Calculated properties

DFT-r2SCAN predicts that cubic Ga₄AlMn₃Co₈ (Pm-3m) has a mean atomic volume of 12 Å³ per atom.
DFT-HSE06 gives tetragonal AlSr₂BaO₄F (I4/mcm) ((110) plane strained biaxially by -0.8%) a mean atomic volume of 15 Å³ per atom.
DFT-HSE06 gives monoclinic CsHP₂MoO₉ (P2₁/c) a mean atomic volume of 16 Å³ per atom. As measured, it has a volume of 15.16 Å³/atom (diffraction).
DFT-PBEsol predicts that orthorhombic Al₂In₃Sb₂As₃ (Imm2) has a mean atomic volume of 28 Å³ per atom.
DFT-PBEsol gives tetragonal AgRb₂F₅ (P4/mmm) a mean atomic volume of 20 Å³ per atom.
DFT-r2SCAN predicts that cubic Rh₂₁B₆Sn₂ (Fm-3m) has a mean atomic volume of 13 Å³ per atom.
SevenNet-0+D3(BJ) (machine-learned potential) gives orthorhombic OF₂ (Pnma) (external pressure of 2 GPa) (remark: doubtful: it relaxed to a cell whose proportions differ from the given one's by over 8%) a mean atomic volume of 12 Å³ per atom.
SevenNet-l3i5 (machine-learned potential) predicts that Co2Ir2CuRu2 (Pm) has a mean atomic volume of 13 Å³ per atom.
GAM gives monoclinic Au₄Pd₃Hf₂ (C2/m) (+2.4% strain applied along the [010] axis) a mean atomic volume of 18 Å³ per atom.
DFT-HSE06 predicts that SrCa2MoN4 (Pmn21) (at 8 GPa) has a mean atomic volume of 14 Å³ per atom.
DFT-r2SCAN gives rhombohedral CuScS₂ (R-3m) a mean atomic volume of 22 Å³ per atom. Experiment gives CuScS2 (P3m1) a volume of 18.40 Å³/atom (diffraction).
DFT-PBEsol predicts that gamma''-NbNi3 (I4/mmm) (+1% uniaxial strain along [001]) has a mean atomic volume of 12 Å³ per atom. Experimentally, unstrained NbNi3 (I4/mmm) has a volume of 12.14 Å³/atom (diffraction).
WC gives MgZn2 (C2/c) (+0.5% biaxial strain in the (001) plane) a mean atomic volume of 16 Å³ per atom. When unstrained MgZn2 (P63/mmc) is measured, the volume is 16.23 Å³/atom (diffraction).
DFT-PBEsol gives cubic NbAlPb₂O₆ (Fm-3m) a mean atomic volume of 12 Å³ per atom.
PET-OMat-S (machine-learned potential) gives monoclinic CoSr₂N₂O₈ (C2/m) (external pressure of 8 GPa) a mean atomic volume of 12 Å³ per atom.
DFT-r2SCAN predicts that monoclinic Ga₂Mn₂Y₂B (C2/m) ((100) plane strained biaxially by +0.5%) has a mean atomic volume of 17 Å³ per atom.
rVV10 predicts that C18H12N6NiS4 (P-1) (at 4 GPa) (remark: doubtful: the cell isn't fully relaxed) has a mean atomic volume of 11 Å³ per atom. Measurements on C18H12N6NiS4 (P-1) at ambient pressure find a volume of 12.39 Å³/atom (15 K, diffraction).
DFT-PBEsol predicts that monoclinic Na₂GeN₂ (C2/m) has a mean atomic volume of 16 Å³ per atom.
DFT-PBEsol predicts that hexagonal Ir₃TiSiGe (P-6m2) has a mean atomic volume of 14 Å³ per atom.
r2SCAN+rVV10 predicts that PbAs2S4 (R-3m) has a mean atomic volume of 22 Å³ per atom. When PbAs2S4 (Pnma) is measured, the volume is 23.16 Å³/atom (diffraction).
DFT-r2SCAN gives tetragonal SnZrPb₂O₆ (P4mm) a mean atomic volume of 14 Å³ per atom.
PET-OMat-S (machine-learned potential) predicts that tetragonal Ti₃ScP₂ (I4mm) has a mean atomic volume of 16 Å³ per atom.
DFT-PBEsol gives cubic Co₃Si (Fm-3m) a mean atomic volume of 11 Å³ per atom.
DFT-r2SCAN predicts that Y4SnTe4 (C2/m) (+0.75% biaxial strain in the (100) plane) has a mean atomic volume of 33 Å³ per atom.
WC predicts that monoclinic TlRbP (C2/m) has a mean atomic volume of 29 Å³ per atom.
optB86b-vdW gives tetragonal Zn₂BeMg₂Te₅ (I-4m2) (-2.4% strain applied along the [110] axis) a mean atomic volume of 29 Å³ per atom.
PET-OMAD-S+D3(BJ) (machine-learned potential) predicts that triclinic C₂H₈ClN₅O (P-1) has a mean atomic volume of 9 Å³ per atom. Measurements on it find a volume of 9.67 Å³/atom (120 K, diffraction).
DFT-PBEsol predicts that orthorhombic SnHf₂SiO₈ (Cmm2) has a mean atomic volume of 11 Å³ per atom.
PET-MAD-S 1.6+D3(BJ) (machine-learned potential) gives Nb3S5 (P1) a mean atomic volume of 18 Å³ per atom.
optB86b-vdW gives rocksalt CdO ((001) plane strained biaxially by +0.8%) a mean atomic volume of 13 Å³ per atom. In the lab, unstrained CdO (Fm-3m) shows a volume of 12.94 Å³/atom (diffraction).
EAM (force field) predicts that beta-AuTi₃ (Pm-3n) has a mean atomic volume of 18 Å³ per atom. Experimentally, it has a volume of 16.54 Å³/atom (diffraction).
DFT-PBEsol gives orthorhombic ZnNiCoZr (F222) (remark: doubtful: it relaxed to a cell whose proportions differ from the given one's by over 8%) a mean atomic volume of 13 Å³ per atom.